{"compound": "Mg2Zn3Te5", "space_group": "I-4m2", "system": "+1.5% uniaxial strain along [110]", "method": "HSE12s", "calculated energy band gap [eV]": 2.49}
{"compound": "WRe2S5Te", "space_group": "P3m1", "method": "r²SCAN+D3(BJ)", "calculated energy band gap [eV]": 0.00}
{"compound": "monoclinic NbPtSe4", "space_group": "P2/m", "method": "HSE06+D3(BJ)", "calculated energy band gap [eV]": 0.00}
{"compound": "monoclinic AlCaGaLaSi2", "space_group": "C2/m", "method": "PBEsol", "calculated energy band gap [eV]": 0.00}
{"compound": "tetragonal magnesium gallium selenide", "space_group": "P-42m", "method": "HSE06", "calculated energy band gap [eV]": 2.24, "experiment": "MgGa2Se4 (defect chalcopyrite-like, tetragonal, I-4): band gap 2.96 eV (powder, 300 K, UV-Vis-NIR diffuse reflectance)"}
{"compound": "triclinic Pb3Se2Te4Zn3", "space_group": "P1", "method": "rVV10", "calculated energy band gap [eV]": 0.52}
{"compound": "ScAgSe2", "space_group": "P-3m1", "method": "PBE0", "calculated energy band gap [eV]": 2.01}
{"compound": "rhombohedral Ge2S3", "space_group": "R-3", "method": "HSE06", "calculated energy band gap [eV]": 0.84}
{"compound": "rhombohedral AlGaI6Sn", "space_group": "R3", "system": "under uniaxial strain of -0.5% in the [1-100] direction", "method": "r²SCAN50", "calculated energy band gap [eV]": 4.95}
{"compound": "In6N2PAs3", "space_group": "P3m1", "method": "r²SCAN+SOC", "calculated energy band gap [eV]": 0.00}
{"compound": "In2Ga2P3Bi", "space_group": "R3m", "method": "HSE06", "calculated energy band gap [eV]": 0.00}
{"compound": "BaSc2La", "space_group": "P4/mmm", "method": "PBEsol", "calculated energy band gap [eV]": 0.00}
{"compound": "trigonal ordered Rb0.5Na0.5ZnSb", "space_group": "P-3m1", "method": "HSE06", "calculated energy band gap [eV]": 1.38}
{"compound": "tetragonal ordered BaScAs0.25P0.75", "space_group": "I4mm", "method": "PBEsol", "calculated energy band gap [eV]": 0.00}
{"compound": "tetragonal ordered Ga0.5Al0.5P0.5Sb0.5", "space_group": "P-4m2", "system": "at 1.5 GPa", "method": "MS0", "calculated energy band gap [eV]": 0.85}
{"compound": "trigonal Cu2P2Zr", "space_group": "P-3m1", "method": "OFR2", "calculated energy band gap [eV]": 0.00}
{"compound": "tetragonal tetrabromosilane", "space_group": "I-42m", "method": "HSE06+D3", "calculated energy band gap [eV]": 5.52}
{"compound": "rhombohedral ordered Hf0.25Zr0.75Br2", "space_group": "R3m", "system": "at the lattice parameters of HfZr3Cl8", "method": "rev-vdW-DF2", "calculated energy band gap [eV]": 0.38}
{"compound": "orthorhombic AuLaSe2", "space_group": "Pnnm", "system": "-1.5% isotropic strain within the (010) plane", "method": "MN15", "calculated energy band gap [eV]": 3.55}
{"compound": "In4TeN3", "space_group": "Pm-3m", "method": "MS-B86bl", "calculated energy band gap [eV]": 0.00}
{"compound": "cinnabar (mercuric sulfide)", "system": "+3% isotropic strain within the (0001) plane", "method": "HSE06+D3(BJ)", "calculated energy band gap [eV]": 2.33, "experiment": "unstrained HgS (cinnabar (alpha), P3121): band gap 2.1 eV (direct)"}
{"compound": "monoclinic ordered In0.75Ga0.25P0.25Sb0.75", "space_group": "Pm", "system": "shear strain of +3% between the [001] and [010] directions", "method": "r²SCAN", "calculated energy band gap [eV]": 0.00}
{"compound": "cubic Ba2MgO6Te", "space_group": "Fm-3m", "method": "M06", "calculated energy band gap [eV]": 4.95}
{"compound": "α-PbO", "space_group": "P4/nmm", "system": "+1.5% uniaxial strain along [001]", "method": "HSE06", "calculated energy band gap [eV]": 1.94, "experiment": "unstrained PbO (α-PbO litharge, tetragonal, P4/nmm): band gap 1.92 eV"}
{"compound": "Pt2Cl5F3", "space_group": "Cm", "method": "r²SCAN", "calculated energy band gap [eV]": 0.90}
{"compound": "orthorhombic ordered In0.25Ga0.75N", "space_group": "Amm2", "method": "BLYP", "calculated energy band gap [eV]": 0.89, "experiment": "In0.25Ga0.75N (alloy, P63mc): band gap 2.55 eV (film, 105 nm, 295 K, optical transmission)"}
{"compound": "orthorhombic Al5MoNbPt", "space_group": "Pmm2", "method": "LDA", "calculated energy band gap [eV]": 0.00}
{"compound": "rock-salt NaCl", "space_group": "Fm-3m", "system": "(110) plane strained biaxially by +2.4%, remaining dimensions unchanged", "method": "DD-RSH-CAM", "calculated energy band gap [eV]": 8.55, "experiment": "unstrained NaCl (Fm-3m): band gap 8.6 eV (298 K)"}
{"compound": "orthorhombic ditungsten nitride", "space_group": "Pmmn", "method": "HSEsol", "calculated energy band gap [eV]": 0.00}
{"compound": "trigonal Bi2La3Sb", "space_group": "P-3m1", "method": "LDA", "calculated energy band gap [eV]": 0.00}
{"compound": "trigonal Ge2PbSnTe6", "space_group": "P312", "method": "optB86b-vdW", "calculated energy band gap [eV]": 0.00}
{"compound": "4H-silicon carbide", "system": "-1.5% isotropic strain within the (10-10) plane", "method": "GFN1-xTB (tight binding)", "calculated energy band gap [eV]": 2.37, "experiment": "unstrained SiC (4H polytype, P63mc): band gap 3.26 eV"}